Calculated properties

As measured, SrO (Fm-3m) has a highest zone-centre phonon of 224.2 cm⁻¹ (TO mode).
Q: What does DFT-r2SCAN give for strontia (space group P6_3/mmc, no. 194) (relaxed from P63/mmc) (remark: without LO-TO splitting)?
A: The top optical phonon is 319 cm⁻¹.

In the lab, Ga (Cmce) shows a highest zone-centre phonon of 246 cm⁻¹ (Raman scattering).
Q: What does DFT-HSE06 give for elemental gallium (space group R-3m, no. 166) (remark: without LO-TO splitting)?
A: The top optical phonon is 280 cm⁻¹.

Q: What does AM05 give for MoPt3Al2 (space group P4/mmm, no. 123) (remark: without LO-TO splitting)?
A: The top optical phonon is 362 cm⁻¹.

Experiment gives CClN (Pmmn) a highest zone-centre phonon of 2210 cm⁻¹ (polycrystal, 78 K, Raman).
Q: What does rVV10 give for CClN (space group Pmmn, no. 59) (remark: without LO-TO splitting)?
A: The top optical phonon is 2215 cm⁻¹.

Task: estimate the DFT-r2SCAN result for M'-LuTaO4 (space group P2/c) (+1.2% biaxial strain in the (100) plane) (remark: without LO-TO splitting).
Answer: top optical phonon 820 cm⁻¹

Q: What does PET-OMAD-S (machine-learned potential) give for Ta6Cd3Ag (space group Amm2, no. 38) (remark: without LO-TO splitting)?
A: The top optical phonon is 195 cm⁻¹.

Task: estimate the PET-MAD-S 1.6 (machine-learned potential) result for Ag4Si (space group Im-3m) (remark: without LO-TO splitting).
Answer: top optical phonon 325 cm⁻¹

Q: What does PET-OMat-S (machine-learned potential) give for NaAgHgGeSSe3 (space group P1, no. 1) (remark: without LO-TO splitting)?
A: The top optical phonon is 339 cm⁻¹.

Task: estimate the DFT-PBEsol result for SrCr2C2 (space group I4/mmm, no. 139) (under biaxial strain of +1% in the (001) plane) (remark: without LO-TO splitting).
Answer: top optical phonon 622 cm⁻¹

Q: What does DFT-HSE06 give for ferric selenide (space group R-3c, no. 167) (remark: without LO-TO splitting)?
A: The top optical phonon is 346 cm⁻¹.

Q: What does DFT-PBEsol give for TaPtSi (space group Pnma) (remark: without LO-TO splitting)?
A: The top optical phonon is 434 cm⁻¹.

Q: What does DFT-HSE06 give for chromium monoboride (space group Pnma, no. 62) (remark: without LO-TO splitting)?
A: The top optical phonon is 822 cm⁻¹.